Calculated properties

Q: What does MACE-MPA-0+D3(BJ) (machine-learned potential) give for Ba2MnMoO6 [Fm-3m] (+4.5% (001) biaxial strain)?
A: The cell volume per atom is 14.9 Å3/atom.
In experiments on unstrained Ba2MnMoO6 (Fm-3m), the volume is 13.62 Å³/atom (diffraction).

Task: estimate the CHGNet 0.3.0 (machine-learned potential) result for Ca2BiTaO6 [I4/m].
Answer: cell volume per atom 14.4 Å3/atom